With HSE06, we obtain for MgZnO2 (P4/nmm) (2 + 2 superlattice) a computed band gap of 3.79 eV. In the lab, Mg0.5Zn0.5O (alloy) shows a band gap of 4.5 eV (film).

With HISS+SOC, we obtain for YNiPtB2C (Cmmm) (2 + 2 superlattice) a computed band gap of 0.00 eV.

Calculations on NiPtO4 (P-3m1) (1 + 1 superlattice) with LDA+U yield a computed band gap of 0.28 eV.

Calculations on ordered LuSb0.5As0.5 (R-3m) with HSE06 yield a computed band gap of 0.00 eV.

With HISS, we obtain for BrIn (Fm-3m) a computed band gap of 1.93 eV. As measured, BrIn (Cmcm) has a band gap of 2.13 eV (single crystal, 2 K, wavelength-modulated absorption).

With r²SCANh, we obtain for Sc2AlGaN4 (Pm) (1 + 1 superlattice) a computed band gap of 3.89 eV.

Calculations on Ag4Au2InSn (P3m1) (2 + 2 superlattice) with r2SCAN yield a computed band gap of 0.00 eV.

Calculations on Al6FeLa2Ru (P4/mmm) (SL with (m, n) = (2, 2)) with N12 yield a computed band gap of 0.00 eV.

With HSE06, we obtain for Cu3P2Y (P-3m1) a computed band gap of 0.00 eV.

With HSE06, we obtain for ordered Cd0.75Mg0.25Se0.5S0.5 (R3m) (SL with (m, n) = (2, 2)) a computed band gap of 1.92 eV.

With HISS, we obtain for Pd3Pt3Cu4 (P2/m) (1 + 1 superlattice) a computed band gap of 0.00 eV.

With r²SCAN+rVV10, we obtain for a 2D sheet of S2SnZn (180°-twisted bilayer, S-on-S stacking) a computed band gap of 0.00 eV.

Calculations on ScInNb2O8 (P2) (1 + 1 superlattice) with mTASK yield a computed band gap of 3.53 eV.

With M06-SX, we obtain for TiPdSi (Pnma) a computed band gap of 0.00 eV.

Calculations on scheelite-type SrMoO4 (I41/a) with PBEsol yield a computed band gap of 3.73 eV.

Calculations on BaGaGe2Pt (I4mm) with HSE06 yield a computed band gap of 0.00 eV.

With r2SCAN, we obtain for ordered InAs0.5P0.5 (P4/nmm) (SL with (m, n) = (2, 2)) a computed band gap of 0.00 eV.

With SG4, we obtain for LaP4ScZr2 (P2_1/m) (SL with (m, n) = (2, 2)) a computed band gap of 0.00 eV.

Calculations on a sheet of Mn2SSe2 with SOGGA yield a computed band gap of 0.00 eV.

Calculations on InScSeTe (Pm) (SL with (m, n) = (1, 1)) with HSE06 yield a computed band gap of 0.67 eV.

Calculations on ordered CdS0.25Se0.25Te0.5 (I-4) with HSE06 yield a computed band gap of 1.50 eV.

With r2SCAN, we obtain for FeRuV2 (Pmmm) (SL with (m, n) = (3, 3)) (remark: doubtful) a computed band gap of 0.00 eV.

Calculations on CaGeNiPdSi (P4/nmm) (SL with (m, n) = (1, 1)) with HSE06 yield a computed band gap of 0.00 eV.

Calculations on AlAuZn (P4/mmm) (SL with (m, n) = (2, 2)) with optPBE-vdW yield a computed band gap of 0.00 eV.